r²SCAN gives In5GaP3Sb3 in P3m1, #156 a lattice constant a of 4.352 angstrom, a c of 21.42 angstrom, a ρ_calc of 5.207 g/cm³, a mean distance to the closest neighbouring atom of 2.583 angstrom, a minimum first-shell distance around Ga of 2.366 angstrom and a longest Ga bond length in the first coordination shell of 2.665 angstrom.
PBEsol predicts that Fe6Co in R-3m, #166 (at 3 GPa) has a lattice constant a of 3.937 angstrom, a c of 16.89 angstrom, a ρ_calc of 8.656 g/cm³, a mean distance to the closest neighbouring atom of 2.407 angstrom, a minimum first-shell distance around Co of 2.408 angstrom and a longest Co bond length in the first coordination shell of 2.410 angstrom.
r2SCAN+D3(BJ) predicts that C13H9NSe in P2_12_12_1, #19 (at 2 GPa) has a lattice constant a of 5.549 angstrom, a cell parameter along the b axis of 8.485 angstrom, a c of 19.03 angstrom, a ρ_calc of 1.914 g/cm³, a mean distance to the closest neighbouring atom of 1.173 angstrom and a minimum first-shell distance around C of 1.078 angstrom. When C13H9NSe (P212121) is measured, a = 5.888, b = 8.761, c = 20.308 Å (163 K, diffraction, on the paper's own axes).
HSE06 gives KFeO6I in P312 (at 5 GPa) a lattice constant a of 4.950 angstrom, a c of 5.675 angstrom, a ρ_calc of 4.382 g/cm³ and a mean distance to the closest neighbouring atom of 1.946 angstrom.
r²SCAN predicts that Ba3Al2In4 in C2/m, #12 (at 3 GPa) has a lattice constant a of 12.03 angstrom, a cell parameter along the b axis of 4.938 angstrom, a c of 9.484 angstrom, a ρ_calc of 5.660 g/cm³, a mean distance to the closest neighbouring atom of 3.003 angstrom and a minimum first-shell distance around Al of 2.743 angstrom.
r²SCAN gives Rb2NbBr2I4 in C2/m, #12 (under uniaxial strain of +0.5% in the [100] direction) a lattice constant a of 10.48 angstrom, a cell parameter along the b axis of 11.76 angstrom, a c of 7.774 angstrom, a ρ_calc of 4.365 g/cm³, a mean distance to the closest neighbouring atom of 2.916 angstrom and a minimum first-shell distance around Nb of 2.547 angstrom.
PBEsol gives Rb2MnCl6 in Fm-3m (spins parallel) a lattice constant a of 9.783 angstrom, a ρ_calc of 3.111 g/cm³ and a mean distance to the closest neighbouring atom of 2.528 angstrom. In experiments on Rb2MnCl6 (K2PtCl6 type, Fm-3m), a = 9.82 Å (X-ray powder diffraction).
r²SCAN gives GeC in P3m1 (at 10 GPa) a lattice constant a of 3.177 angstrom, a c of 13.01 angstrom, a ρ_calc of 6.179 g/cm³, a mean distance to the closest neighbouring atom of 1.946 angstrom, a minimum first-shell distance around Ge of 1.946 angstrom and a longest Ge bond length in the first coordination shell of 1.955 angstrom.
PBEsol predicts that Hg2SnGeSb3P in P1, #1 has a lattice constant a of 6.242 angstrom, a cell parameter along the b axis of 6.281 angstrom, a c of 7.508 angstrom, a ρ_calc of 6.814 g/cm³, a mean distance to the closest neighbouring atom of 2.546 angstrom and a minimum first-shell distance around Sb of 2.651 angstrom.
r²SCAN gives In5P4As in R-3m, #166 a lattice constant a of 3.906 angstrom, a c of 48.09 angstrom, a ρ_calc of 6.059 g/cm³ and a mean distance to the closest neighbouring atom of 2.745 angstrom.
PBEsol predicts that samarium nickel oxide in Pm-3m, #221 (input structure in space group P4/mmm) (remark: doubtful: the cell's symmetry or starting geometry may have kept it from a lower structure) has a lattice constant a of 3.729 angstrom.
HSE06 predicts that Hf2ZrSiC4 in P3m1, #156 (ordered P3m1 structure with 40% unlike-atom pairs) has a lattice constant a of 3.504 angstrom, a c of 10.98 angstrom, a ρ_calc of 7.458 g/cm³ and a mean distance to the closest neighbouring atom of 2.053 angstrom.
r²SCAN predicts that Co2RhNi2Al5 in Amm2, #38 (+0.5% (010) biaxial strain) has a lattice constant a of 2.860 angstrom, a cell parameter along the b axis of 4.073 angstrom, a c of 20.55 angstrom, a ρ_calc of 6.561 g/cm³, a mean distance to the closest neighbouring atom of 2.470 angstrom and a minimum first-shell distance around Rh of 2.489 angstrom.
r2SCAN+rVV10 predicts that lead monoselenide in Cmcm, #63 has a lattice constant a of 4.282 angstrom, a cell parameter along the b axis of 12.02 angstrom, a c of 4.439 angstrom, a ρ_calc of 8.322 g/cm³ and a mean distance to the closest neighbouring atom of 2.814 angstrom. Experiment gives PbSe (cubic, Fm-3m) a density of 8.15 g/cm³.
rVV10 gives C18H12N2Se2 in P-1, #2 (remark: doubtful) a lattice constant a of 3.655 angstrom.
r²SCAN gives Sc3As2Se in P6_3/mmc, #194 (under uniaxial strain of -1.5% in the [0001] direction) a lattice constant a of 3.884 angstrom, a c of 18.86 angstrom, a ρ_calc of 4.902 g/cm³, a mean distance to the closest neighbouring atom of 2.700 angstrom, a minimum first-shell distance around Se of 2.830 angstrom and a longest Se bond length in the first coordination shell of 2.830 angstrom.